First-principles data

Crystal, Symmetry, System, Functional, Mean atomic volume [Å³/atom], experimental value
magnesium telluride (MgTe), "P42/mnm, #136", -1% [100] uniaxial strain, PBEsol, 34.8, unstrained MgTe (P63mc): volume = 33.00 Å³/atom (diffraction)